{"formula": "orthorhombic ordered CsMg0.5Cd0.5Sb0.5As0.5", "sg": "I2_12_12_1, No. 24", "xc": "M06-2X", "calculated band gap [eV]": 2.94}
{"formula": "Cu2Ge3O8", "sg": "C2/m", "case": "(100) surface, 9.6 Å film", "xc": "HISS", "remark": "not the ground state", "calculated band gap [eV]": 4.03}
{"formula": "rhombohedral FeCo4Ni3", "sg": "R3m, No. 160", "xc": "GAM", "calculated band gap [eV]": 0.00}
{"formula": "monoclinic IrSnSe", "sg": "P2_1/c, No. 14", "xc": "optB86b-vdW", "calculated band gap [eV]": 0.47}
{"formula": "(11-20)-oriented hexagonal TiAuAl surface", "sg": "P6_3/mmc, No. 194", "case": "6.6 Å slab", "xc": "HSE12s", "calculated band gap [eV]": 0.00}
{"formula": "(100)-oriented tetragonal HfAgGe2 surface", "sg": "P4/nmm, No. 129", "case": "9.6 Å slab", "xc": "HSE06", "calculated band gap [eV]": 0.00}
{"formula": "orthorhombic HfWTi2O8", "sg": "Cmmm, No. 65", "xc": "HISS", "remark": "doubtful", "calculated band gap [eV]": 0.24}
{"formula": "orthorhombic SrCaAuAl", "sg": "Amm2, No. 38", "xc": "HSE06", "calculated band gap [eV]": 0.00}
{"formula": "monoclinic ScSbSe2Te", "sg": "Cm, No. 8", "case": "freestanding sheet, 1-layer", "xc": "r2SCAN+D3(BJ)", "calculated band gap [eV]": 1.15}
{"formula": "(001)-oriented scheelite-type RbO4I surface", "case": "12.9 Å slab", "xc": "PBEsol", "remark": "doubtful: two programs disagree under PBEsol", "calculated band gap [eV]": 2.41}
{"formula": "AgSbS2", "sg": "P2/c", "case": "(001) surface, 10.8 Å film", "xc": "HSE06", "calculated band gap [eV]": 2.11, "experimental value": "bulk AgSbS2 (phase not stated): band gap 1.72 eV"}
{"formula": "monoclinic calcium orthosilicate", "sg": "C2/c, No. 15", "xc": "LDA", "calculated band gap [eV]": 4.43}
{"formula": "(010)-oriented orthorhombic Nb2W2Mo surface", "sg": "Fmm2, No. 42", "case": "4.5 Å slab", "xc": "HSE06", "calculated band gap [eV]": 0.00}
{"formula": "(100)-oriented orthorhombic ordered PbS0.5Se0.5 surface", "sg": "Pmn2_1, No. 31", "case": "4.3 Å slab", "xc": "r2SCAN", "calculated band gap [eV]": 1.88, "experimental value": "bulk PbS0.5Se0.5 (alloy, Fm-3m): band gap 0.33 eV (300 K)"}
{"formula": "(11-20)-oriented rhombohedral Gd2CCl surface", "sg": "R-3m, No. 166", "case": "3.6 Å slab", "xc": "r2SCAN", "calculated band gap [eV]": 0.38}
{"formula": "(010)-oriented monoclinic VMoAs4 surface", "sg": "Cm, No. 8", "case": "9.8 Å slab", "xc": "HSE12s", "calculated band gap [eV]": 0.00}